formula & symmetry & case & experiment & functional & remark & result \\
\hline
Co2NiCdN & P4/mmm, tetragonal & constrained to the Co2NiZnN lattice & - & WC & - & average DOS within approximately ±0.2 eV of the Fermi level 0.957 states/eV per atom; spin polarisation of the electronic states near the Fermi level -26.67 %; largest local spin magnetic moment μ_spin 0.761 Bohr magnetons \\
SnGe3 & P-4m2, tetragonal & under +2.25% shear between [110] and [001] & - & DFT (LDA) & - & average DOS within approximately ±0.2 eV of the Fermi level 0.061 states/eV per atom; strain energy E_s 1.830 meV/atom; shear component of the stress tensor 1.025 GPa \\
LaRh2Zn4 & I4/mmm & on the lattice of LaRh2Cu4 & - & DFT-HSE06 & - & average DOS within approximately ±0.2 eV of the Fermi level 0.324 states/eV per atom \\
La3Zn2Ga & P4/mmm, tetragonal & - & - & r²SCAN+SOC & - & average DOS within approximately ±0.2 eV of the Fermi level 1.034 states/eV per atom \\
SrTaN2 & R-3m, rhombohedral & constrained to the CaTaN2 lattice & - & DFT (LDA) & - & average DOS within approximately ±0.2 eV of the Fermi level 0.335 states/eV per atom; Fermi-surface average of v_F 5.862 10⁵ m/s \\
MgLa2FeSe6 & R-3, rhombohedral & - & - & DFT (LDA) & - & average DOS within approximately ±0.2 eV of the Fermi level 0.841 states/eV per atom; largest local spin magnetic moment μ_spin 0.000 Bohr magnetons \\
Rh3Co & Pm-3m, cubic & - & - & DFT (LDA) & - & average DOS within approximately ±0.2 eV of the Fermi level 1.754 states/eV per atom; Fermi-surface average of v_F 3.239 10⁵ m/s; spin polarisation of the electronic states near the Fermi level 13.68 %; largest local spin magnetic moment μ_spin 1.591 Bohr magnetons \\
Sr2RuHgO6 & C2/m, monoclinic & - & - & DFT-r2SCAN & - & average DOS within approximately ±0.2 eV of the Fermi level 0.385 states/eV per atom; spin polarisation of the electronic states near the Fermi level 98.31 %; largest local spin magnetic moment μ_spin 1.232 Bohr magnetons \\
Nb2Al3 & P4/m, tetragonal & constrained to the Zr2Al3 lattice & - & r²SCAN-L & - & average DOS within approximately ±0.2 eV of the Fermi level 0.570 states/eV per atom \\
KSmSe2 & R-3m, rhombohedral & - & - & PBEsol+SOC & - & average DOS within approximately ±0.2 eV of the Fermi level 2.062 states/eV per atom; largest local spin magnetic moment μ_spin 5.154 Bohr magnetons; largest magnitude of the atomic orbital moment μ_L 1.985 Bohr magnetons \\
D03 Fe3Al & - & under biaxial strain of +2% in the (001) plane, other dimensions fixed & unstrained Fe3Al (Fm-3m): ordered moment 2.2 μB (for Fe, Fe site with eight Fe neighbours) & HSE12s & doubtful: the cells may be in different spin or electronic states, so their differences needn't come from the stated change & average DOS within approximately ±0.2 eV of the Fermi level 0.222 states/eV per atom; spin polarisation of the electronic states near the Fermi level -2.26 %; largest local spin magnetic moment μ_spin 3.415 Bohr magnetons; strain energy E_s 8.849 meV/atom; direction-averaged in-plane stress σ_ip (positive for tension) 5.176 GPa \\
VGe2 & I4/mmm, tetragonal & - & - & rev-vdW-DF2 & - & average DOS within approximately ±0.2 eV of the Fermi level 0.447 states/eV per atom; Fermi-surface average of v_F 4.693 10⁵ m/s \\
Ta5Rh & C2/m, monoclinic & - & - & DFT-PBEsol & - & average DOS within approximately ±0.2 eV of the Fermi level 0.578 states/eV per atom; Hill shear modulus 87.63 GPa; Hill-averaged Young's modulus 233.0 GPa; Poisson's ratio ν_H in the Hill approximation 0.329; aggregate compressional wave velocity V_P 4.565 km/s; transverse acoustic velocity v_T in polycrystalline form 2.304 km/s \\
ZrZnBi & I4/mmm & - & - & DFT-PBEsol & - & average DOS within approximately ±0.2 eV of the Fermi level 0.489 states/eV per atom; Hill shear modulus 39.00 GPa; Hill-averaged Young's modulus 99.56 GPa; elastic stiffness coefficient c11 104.0 GPa; elastic stiffness coefficient c12 63.20 GPa; elastic stiffness coefficient c13 47.32 GPa \\
Ga2Al2AsBi3 & P3m1 & on the lattice of Ga2Al2AsSb3 & - & LAK & - & average DOS within approximately ±0.2 eV of the Fermi level 0.045 states/eV per atom \\
3R-NbS2 & - & - & - & HSE12s & - & average DOS within approximately ±0.2 eV of the Fermi level 0.791 states/eV per atom; Fermi-surface average of v_F 2.563 10⁵ m/s \\
Rh2Ni3 & I4/mmm, tetragonal & - & - & r²SCAN+rVV10 & - & average DOS within approximately ±0.2 eV of the Fermi level 0.951 states/eV per atom; spin polarisation of the electronic states near the Fermi level -57.07 %; largest local spin magnetic moment μ_spin 0.938 Bohr magnetons \\
Rh2AlB2 & I4/mmm & - & - & r²SCAN+D3(BJ)-ATM & - & average DOS within approximately ±0.2 eV of the Fermi level 0.329 states/eV per atom; intraband plasma frequency ω_p (isotropic average) 4.218 eV; in-plane Drude plasma frequency 4.763 eV; bare c-axis plasma frequency ω_p,c 2.829 eV; direction-averaged resistivity scaling figure of merit (ρ_0λ) 13.69 10⁻¹⁶ Ω m²; ρλ figure of merit for basal-plane transport 10.67 10⁻¹⁶ Ω m² \\
C15 TaV2 & Fd-3m, cubic & [110] axis strained uniaxially by -2% & - & r²SCAN+SOC & - & average DOS within approximately ±0.2 eV of the Fermi level 1.286 states/eV per atom; strain energy E_s 1.968 meV/atom; tension-positive uniaxial stress -2.264 GPa \\
AuPt & P-6m2, hexagonal & - & - & DFT-r2SCAN & - & average DOS within approximately ±0.2 eV of the Fermi level 1.216 states/eV per atom; Fermi-surface average of v_F 3.202 10⁵ m/s \\
LaZnSi & P4/nmm, tetragonal & constrained to the LaZnAl lattice & - & HISS & - & average DOS within approximately ±0.2 eV of the Fermi level 0.665 states/eV per atom \\
Ti3S2Se4 & P-3m1, trigonal & constrained to the Ge3S2Se4 lattice & - & rev-vdW-DF2 & - & average DOS within approximately ±0.2 eV of the Fermi level 0.316 states/eV per atom \\
Ta5V & P4/mmm, tetragonal & - & - & r²SCAN+rVV10 & - & average DOS within approximately ±0.2 eV of the Fermi level 1.403 states/eV per atom \\
YNi3Cu2 & P6/mmm & -0.75% biaxial strain in the (0001) plane & - & WC & - & average DOS within approximately ±0.2 eV of the Fermi level 0.674 states/eV per atom; strain energy E_s 1.752 meV/atom; direction-averaged in-plane stress σ_ip (positive for tension) -2.249 GPa \\
PrMnSi & P4/nmm, tetragonal & - & PrMnSi (Pmmn): ordered moment 2.86 μB (for Mn, 2 K, neutron powder diffraction) & PBEsol+SOC & doubtful & average DOS within approximately ±0.2 eV of the Fermi level 2.737 states/eV per atom; largest local spin magnetic moment μ_spin 1.890 Bohr magnetons; largest magnitude of the atomic orbital moment μ_L 1.342 Bohr magnetons \\
AgTaSe3 & Cmcm, orthorhombic & - & - & WC & - & average DOS within approximately ±0.2 eV of the Fermi level 0.075 states/eV per atom \\
LaIr2 & Fd-3m & - & - & PBEsol+SOC & - & average DOS within approximately ±0.2 eV of the Fermi level 0.696 states/eV per atom \\
Ca3Si5 & P-62m, hexagonal & - & - & DFT-PBEsol & - & average DOS within approximately ±0.2 eV of the Fermi level 0.411 states/eV per atom; Hill shear modulus 40.85 GPa; Hill-averaged Young's modulus 96.34 GPa; elastic stiffness coefficient c11 100.4 GPa; elastic stiffness coefficient c12 8.72 GPa; elastic stiffness coefficient c13 33.76 GPa \\
FeVF6 & Fm-3m, cubic & - & - & HLE17 & not the ground state; doubtful: the cells may be in different spin or electronic states, so their differences needn't come from the stated change & average DOS within approximately ±0.2 eV of the Fermi level 1.609 states/eV per atom; spin polarisation of the electronic states near the Fermi level 26.54 % \\
AlHfPd2 & P4/mmm, tetragonal & constrained to the MgHfPd2 lattice & - & DFT-r2SCAN & - & average DOS within approximately ±0.2 eV of the Fermi level 0.633 states/eV per atom; Fermi-surface average of v_F 5.335 10⁵ m/s; intraband plasma frequency ω_p (isotropic average) 5.653 eV; in-plane Drude plasma frequency 5.719 eV; bare c-axis plasma frequency ω_p,c 5.517 eV; direction-averaged resistivity scaling figure of merit (ρ_0λ) 9.486 10⁻¹⁶ Ω m² \\
CaNiZn4 & P-6m2, hexagonal & constrained to the CaNiCu4 lattice & - & optPBE-vdW & - & average DOS within approximately ±0.2 eV of the Fermi level 0.492 states/eV per atom \\
Mo2Si & I4/mcm, tetragonal & under +3.6% shear between [100] and [001] & - & DFT-r2SCAN & - & average DOS within approximately ±0.2 eV of the Fermi level 0.734 states/eV per atom; strain energy E_s 8.612 meV/atom; shear component of the stress tensor 5.324 GPa \\